beta-quartz silicon dioxide by DFT (PBEsol) -> average electron effective mass 0.52 m_e [observed: SiO2 (amorphous): electron mass = 0.5 m_e (film, tunnelling effective mass, thermally grown thin oxide, Fowler-Nordheim tunnelling)]
Ni3PtSiGe3 (No. 6) by DFT (PBEsol) -> cell parameter a 5.362 Å, lattice parameter b 3.476 Å, c-axis lattice parameter 5.821 Å, crystal density 9.447 g/cm3, mean nearest-neighbour distance 2.342 Å, angle β between the conventional lattice vectors a and c 90.03 °
2H-WS2 (P63/mmc) by DFT-LDA -> atomic volume 16.9 Å³ per atom [observed: volume = 17.68 Å³/atom (diffraction)]
ordered W0.5Mo0.5Ge0.5Si1.5 (No. 38), uniaxial strain ε = +3% along [100] by DFT (PBE) -> cell parameter a 4.742 Å, lattice parameter b 4.586 Å, c-axis lattice parameter 7.934 Å, crystal density 8.405 g/cm3, mean nearest-neighbour distance 2.613 Å, shortest bond length from Mo to its first coordination sphere 2.640 Å
B5AlP4As2 (No. 8) by DFT (PBE) -> calculated electronic band gap 0.76 eV
Al2InAsSb2 (No. 156) by AM05 -> E_f -0.11 eV atom⁻¹
SnSi2O6 (C2) by PBEsol+D3 (remark: without LO-TO splitting) -> highest optical phonon frequency at Γ 1006 cm^-1
ordered Y3In0.5Al0.5N4 (No. 111) by DFT (PBEsol) -> harmonic mean of the directional hole effective masses 1.547 m_e
NaLaFeTaO6 (F-43m) by DFT (PBEsol) (remark: doubtful) -> atomic volume 12.0 Å³ per atom
Mo2SSe3, sheet, +1.6% biaxial strain in its plane by GLLB-SC (remark: doubtful) -> harmonic mean of the directional hole effective masses 2.457 m_e
Al2FeLa3O9 (No. 123) by MACE-MPA-0 (machine-learned potential) -> bulk modulus B 187 GPa
CaSrGe (No. 62) by HSE06@PBE -> calculated minimum direct energy gap 0.885 eV
OsSeTe (No. 31) by PET-MAD-S 1.6 (machine-learned potential) (remark: without LO-TO splitting) -> highest optical phonon frequency at Γ 255 cm^-1
InCu2ScO4 (No. 12), (010) plane strained biaxially by -4.5%, remaining dimensions unchanged by LDA+U -> average electron effective mass 0.50 m_e
ordered Ga0.2In0.8N (No. 160) by DFT (PBE) -> crystal density 6.563 g/cm3, mean nearest-neighbour distance 2.113 Å, cell parameter a 3.496 Å, c-axis lattice parameter 42.95 Å, ⟨d⟩ from the In site to its 4 NNs 2.165 Å
PbSi3C3Sn (No. 156), uniaxial strain ε = +1.5% along [11-20] by rev-vdW-DF2 -> mean nearest-neighbour distance 2.067 Å, shortest bond length from C to its first coordination sphere 1.908 Å, longest center-to-vertex distance in the C coordination polyhedron 2.197 Å
InY2N3 (No. 164) by DFT (PBE) -> bulk modulus B 157 GPa
ordered GeS1.5Se0.5, two-dimensional crystal by DFT (r2SCAN) (remark: doubtful) -> IP 6.16 eV
CoCuBC (Amm2) by DFT-LDA -> atomic volume 7.9 Å³ per atom
cadmium gallium sulfide (No. 227), uniaxial strain ε = +1.2% along [001] by MACE-MPA-0+D3(BJ) (machine-learned potential) -> ΔE vs. the undeformed cell 0.268 meV per atom, uniaxial tensile stress (negative in compression) 0.359 GPa
alpha-VNaO2, (001) plane strained biaxially by +3%, remaining dimensions unchanged by DFT (PBEsol) (remark: not the ground state) -> total magnetic moment per atom 0.50 μB/atom
FeMnNi (Fmm2), +2% uniaxial strain along [100] by PET-OMat-S (machine-learned potential) (remark: doubtful: it relaxed to a cell whose proportions differ from the given one's by over 8%) -> ΔE vs. the undeformed cell 0.966 meV per atom, uniaxial tensile stress (negative in compression) 1.489 GPa
ReMoS2Se2 (No. 187), uniaxial strain ε = -0.5% along [1-100] by PBE+D3(BJ) -> average transverse strain 0.110 %
VTiO4 (No. 65), (001) plane strained biaxially by +3%, remaining dimensions unchanged by DFT (PBE) -> total magnetic moment per atom 0.17 μB/atom